Relaxed structures from a DFT study of interstitial Mn in ZrO2 (Pca21)

They can include metastable forms and reference structures, such as a clean host or a free molecule. Learned potentials proposed many of the starting structures, and made any amorphous part.

A periodic cell (MnO64Zr32, charge -3), relaxed in DD-RSH-CAM with forces of up to 0.11 eV/Å left:
97
Lattice="10.5722 0 0 5.2861 -10.1442 0 5.2861 0 -10.1948" pbc="T T T"
Zr 18.678 -6.272 -10.181
Zr 10.804 -3.876 -10.167
Zr 16.038 -3.867 -10.18
Zr 13.392 -6.264 -10.137
O 19.939 -9.934 -9.006
O 12.024 -0.156 -9.007
O 6.772 -0.11 -9.003
O 14.694 -9.974 -8.933
O 12.12 -5.184 -8.866
O 17.369 -5.196 -8.928
O 9.441 -4.906 -8.91
O 14.758 -4.915 -8.881
O 13.933 -2.199 -8.556
O 16.573 -7.887 -8.475
O 6.067 -2.803 -8.475
O 11.309 -7.884 -8.446
O 8.655 -7.261 -8.426
O 13.959 -7.298 -8.398
O 11.329 -2.846 -8.361
O 8.658 -2.188 -8.36
Zr 13.052 -8.955 -7.657
Zr 18.306 -8.94 -7.708
Zr 5.086 -1.168 -7.711
Zr 10.446 -1.167 -7.672
Zr 10.422 -6.253 -7.616
Zr 15.717 -6.262 -7.583
Zr 7.748 -3.861 -7.632
Zr 13.137 -3.791 -7.547
O 9.056 -9.882 -6.486
O 6.531 -0.149 -6.497
O 11.721 -0.075 -6.486
O 14.446 -9.952 -6.391
O 6.501 -5.205 -6.384
O 14.34 -5.037 -6.366
O 9.112 -4.848 -6.361
O 11.737 -5.226 -6.346
O 15.001 -2.493 -6.269
O 7.172 -7.878 -5.901
O 12.47 -7.924 -5.895
O 9.794 -7.248 -5.898
O 9.903 -2.21 -5.869
O 15.132 -7.314 -5.835
O 12.523 -2.87 -5.795
O 7.162 -2.802 -5.82
Mn 5.739 -1.452 -5.26
Zr 10.666 -9.024 -5.104
Zr 16.067 -8.974 -5.125
Zr 13.349 -6.307 -5.089
Zr 8.099 -6.248 -5.116
Zr 10.773 -3.871 -5.087
Zr 8.23 -1.188 -5.092
Zr 13.709 -1.2 -5.023
Zr 5.441 -3.868 -4.907
O 6.707 -0.225 -3.935
O 12.004 -0.173 -3.868
O 14.678 -9.971 -3.844
O 6.741 -5.29 -3.797
O 12.003 -5.271 -3.811
O 9.388 -4.899 -3.818
O 14.603 -4.927 -3.771
O 9.247 -9.777 -3.728
O 6.014 -7.926 -3.3
O 11.317 -7.938 -3.294
O 13.952 -7.311 -3.296
O 8.642 -7.23 -3.299
O 11.276 -2.9 -3.274
O 8.648 -2.217 -3.302
O 3.292 -2.207 -3.134
O 5.971 -3.136 -2.921
Zr 7.75 -8.961 -2.564
Zr 13.036 -8.97 -2.585
Zr 10.394 -6.288 -2.555
Zr 5.119 -1.285 -2.642
Zr 10.46 -1.177 -2.584
Zr 5.135 -6.26 -2.53
Zr 7.794 -3.924 -2.498
Zr 13.033 -3.925 -2.513
O 6.51 -0.171 -1.363
O 9.133 -10.007 -1.254
O 14.439 -9.974 -1.345
O 11.758 -5.246 -1.264
O 1.205 -0.163 -1.314
O 6.516 -5.307 -1.21
O 3.839 -4.93 -1.248
O 9.142 -4.931 -1.231
O 12.52 -7.944 -0.783
O 4.578 -7.287 -0.766
O 9.856 -7.313 -0.78
O 9.89 -2.206 -0.807
O 7.231 -7.927 -0.737
O 1.937 -2.88 -0.74
O 7.282 -2.893 -0.697
O 4.594 -2.231 -0.65
Zr 10.732 -8.986 -0.061
Zr 8.117 -1.17 -0.075
Zr 5.483 -8.945 -0.026
Zr 2.848 -1.213 -0.005

A periodic cell (MnO64Zr32, charge -3, net moment 2 μB), relaxed in DD-RSH-CAM with forces of up to 0.12 eV/Å left:
97
Lattice="10.5722 0 0 5.2861 -10.1442 0 5.2861 0 -10.1948" pbc="T T T"
Zr 18.673 -6.262 -10.169
Zr 13.387 -6.227 -10.152
Zr 8.117 -1.224 -10.187
Zr 10.797 -3.873 -10.144
O 19.936 -9.932 -9
O 12.037 -0.154 -8.97
O 6.741 -0.134 -8.988
O 14.676 -9.977 -8.925
O 12.118 -5.176 -8.89
O 17.357 -5.201 -8.944
O 9.444 -4.917 -8.909
O 14.75 -4.92 -8.893
O 13.933 -2.203 -8.605
O 6.066 -2.812 -8.492
O 11.309 -7.901 -8.44
O 16.594 -7.923 -8.433
O 8.655 -7.278 -8.414
O 13.953 -7.316 -8.412
O 11.364 -2.839 -8.37
O 8.673 -2.205 -8.389
Zr 5.072 -1.177 -7.811
Zr 18.346 -8.97 -7.654
Zr 10.453 -1.164 -7.673
Zr 13.043 -8.984 -7.646
Zr 10.428 -6.26 -7.616
Zr 15.699 -6.304 -7.631
Zr 7.766 -3.865 -7.622
Zr 13.169 -3.75 -7.518
O 9.113 -9.997 -6.46
O 6.503 -0.224 -6.479
O 11.734 -0.101 -6.461
O 14.467 -9.932 -6.401
O 6.545 -5.327 -6.431
O 11.765 -5.233 -6.36
O 14.366 -5.053 -6.374
O 9.143 -4.898 -6.378
O 14.963 -2.505 -6.335
O 12.485 -7.951 -5.891
O 9.808 -7.277 -5.9
O 9.94 -2.259 -5.937
O 7.221 -7.946 -5.848
O 15.147 -7.317 -5.84
O 7.228 -2.932 -5.85
O 12.536 -2.886 -5.757
Zr 10.706 -9.006 -5.068
Zr 16.056 -8.985 -5.117
Zr 8.116 -6.273 -5.118
Zr 13.342 -6.314 -5.087
Zr 5.411 -4.074 -5.086
Zr 10.761 -3.891 -5.099
Mn 5.83 -1.599 -5.057
Zr 8.318 -1.176 -5.061
Zr 13.631 -1.211 -4.963
O 12.007 -0.179 -3.851
O 14.706 -9.915 -3.789
O 6.701 -5.318 -3.808
O 11.984 -5.273 -3.825
O 9.353 -4.883 -3.837
O 14.577 -4.902 -3.767
O 6.759 -0.126 -3.824
O 9.234 -9.754 -3.709
O 6.008 -7.927 -3.287
O 11.309 -7.892 -3.283
O 13.947 -7.283 -3.31
O 8.634 -7.214 -3.283
O 11.275 -2.899 -3.284
O 8.716 -2.203 -3.282
O 6.042 -2.922 -3.236
O 3.266 -2.187 -3.099
Zr 7.732 -8.936 -2.553
Zr 13.045 -8.942 -2.564
Zr 10.381 -6.256 -2.554
Zr 7.739 -3.879 -2.573
Zr 10.466 -1.176 -2.566
Zr 5.113 -6.256 -2.541
Zr 13.02 -3.922 -2.521
Zr 5.038 -1.17 -2.534
O 14.428 -9.959 -1.318
O 6.479 -5.234 -1.257
O 11.748 -5.232 -1.278
O 9.114 -4.889 -1.252
O 1.205 -0.135 -1.298
O 6.495 -0.132 -1.29
O 9.108 -9.975 -1.221
O 3.827 -4.918 -1.246
O 12.504 -7.914 -0.755
O 4.567 -7.281 -0.773
O 9.855 -7.279 -0.757
O 7.219 -2.843 -0.793
O 9.892 -2.175 -0.776
O 7.21 -7.888 -0.739
O 1.92 -2.872 -0.742
O 4.575 -2.232 -0.66
Zr 8.083 -1.156 -0.102
Zr 10.733 -8.95 -0.016
Zr 5.475 -8.922 -0.032
Zr 10.739 -3.866 -0.005

A periodic cell (MnO64Zr32, charge -2, atomic moments summing to 1.1 μB), relaxed in r2SCAN with forces of up to 0.11 eV/Å left:
97
Lattice="10.5722 0 0 5.2861 -10.1442 0 5.2861 0 -10.1948" pbc="T T T"
Zr 18.664 -6.254 -10.179
Zr 13.387 -6.234 -10.172
Zr 10.759 -3.885 -10.175
Zr 16.017 -3.876 -10.192
Zr 8.106 -1.204 -10.188
O 19.91 -9.928 -8.955
O 6.728 -0.163 -8.956
O 12.001 -0.191 -8.954
O 14.654 -9.958 -8.916
O 17.292 -5.254 -8.915
O 12.044 -5.233 -8.883
O 9.375 -4.886 -8.903
O 14.676 -4.882 -8.886
O 13.915 -2.196 -8.492
O 16.562 -7.963 -8.377
O 11.282 -7.946 -8.369
O 8.632 -7.25 -8.363
O 13.932 -7.272 -8.363
O 6.036 -2.851 -8.418
O 11.308 -2.885 -8.35
O 8.654 -2.178 -8.346
Zr 13.06 -8.975 -7.653
Zr 18.341 -8.976 -7.668
Zr 5.109 -1.168 -7.702
Zr 10.457 -1.166 -7.664
Zr 10.414 -6.256 -7.624
Zr 15.699 -6.28 -7.632
Zr 7.76 -3.877 -7.639
Zr 13.104 -3.835 -7.584
O 9.162 -9.916 -6.428
O 14.517 -9.911 -6.392
O 6.54 -5.308 -6.39
O 14.39 -5.002 -6.362
O 9.157 -4.866 -6.362
O 6.587 -0.213 -6.423
O 11.831 -0.179 -6.408
O 11.785 -5.269 -6.349
O 15.03 -2.438 -6.152
O 9.919 -2.204 -5.862
O 7.23 -7.96 -5.814
O 12.5 -7.982 -5.824
O 9.84 -7.26 -5.828
O 15.163 -7.277 -5.782
O 7.21 -2.901 -5.816
O 12.529 -2.898 -5.763
Zr 10.705 -9.032 -5.086
Zr 16.071 -8.989 -5.12
Zr 8.114 -6.262 -5.104
Zr 13.348 -6.307 -5.085
Zr 5.415 -4.024 -5.067
Zr 10.759 -3.888 -5.099
Zr 8.237 -1.166 -5.1
Mn 5.785 -1.593 -5.018
Zr 13.588 -1.186 -5.021
O 14.652 -9.92 -3.815
O 6.68 -5.321 -3.808
O 11.971 -5.288 -3.809
O 9.339 -4.864 -3.821
O 14.582 -4.891 -3.776
O 6.691 -0.213 -3.848
O 11.977 -0.21 -3.834
O 9.22 -9.741 -3.731
O 11.281 -7.948 -3.254
O 8.667 -2.175 -3.263
O 5.975 -7.961 -3.249
O 13.913 -7.261 -3.234
O 8.603 -7.187 -3.216
O 6.013 -2.922 -3.239
O 11.257 -2.917 -3.244
O 3.273 -2.167 -3.151
Zr 13.038 -8.97 -2.562
Zr 10.39 -6.256 -2.552
Zr 7.756 -3.889 -2.568
Zr 5.054 -1.159 -2.561
Zr 10.445 -1.172 -2.569
Zr 7.724 -8.938 -2.538
Zr 5.114 -6.259 -2.53
Zr 13.024 -3.913 -2.528
O 14.452 -9.938 -1.298
O 6.509 -5.267 -1.252
O 11.782 -5.265 -1.26
O 9.147 -4.868 -1.25
O 1.225 -0.179 -1.273
O 6.513 -0.172 -1.295
O 9.133 -9.948 -1.23
O 3.858 -4.885 -1.244
O 12.522 -7.957 -0.716
O 7.222 -7.931 -0.685
O 4.586 -7.251 -0.705
O 9.873 -7.251 -0.707
O 1.934 -2.897 -0.707
O 7.227 -2.879 -0.745
O 4.578 -2.208 -0.671
O 9.889 -2.17 -0.741
Zr 8.098 -1.178 -0.061
Zr 5.459 -8.952 -0.005
Zr 10.731 -8.966 -0.019
